First-principles data

UAu2Si2 [I4/mmm] was studied in GGA-PBE, where its calculated density equals 12.28 g/cm^3, its energy relative to competing phases equals 17 meV/atom, its E_coh equals 4.55 eV/atom and its DOS at EF equals 1.28 per eV per atom.
Within r2SCAN+U, YNiO3 [R-3] is found to have a heat of formation of -2.5 eV/atom.
CsMnSiO4 [R-3m] was studied in r2SCAN+U (remark: the magnetic order is undecided), where its magnetic moment equals 0.6 μB/atom.
Within HSE, Pb2BeF6 [C2/c] is found to have a heat of formation of -2.8 eV/atom.
CuHgTeI [Pmma] was studied in HSE, where its computed minimum vertical gap between the valence and conduction bands equals 1.93 eV.
Li6AlN3 [C2/m] was studied in GGA-PBE, where its heat of formation equals -0.5 eV/atom.
B2P3 [Cm] was studied in HSE, where its computed minimum vertical gap between the valence and conduction bands equals 1.56 eV.
SrCuF4 [I4/mcm] was studied in GGA-PBE, where its magnetic moment equals 0.0 μB/atom.
Within GGA-PBE, Ir2PbB2 [Fddd] is found to have a computed band gap of 0.0 eV.
TlFeS2 [Ima2] was studied in r²SCAN, where its mean atomic volume equals 25 Å^3/atom. Measurements on TlFeS2 (C2/m) find a volume of 23.69 Å³/atom (diffraction).
Ca2Si [Fm-3m] was studied in DD-RSH-CAM, where its computed Eg^dir − Eg (DD-RSH-CAM) equals 0.04 eV.
Within r2SCAN+D4, N2S3O2 [C2/c] is found to have a calculated density of 2.16 g/cm^3 and an energy relative to competing phases of 313 meV/atom.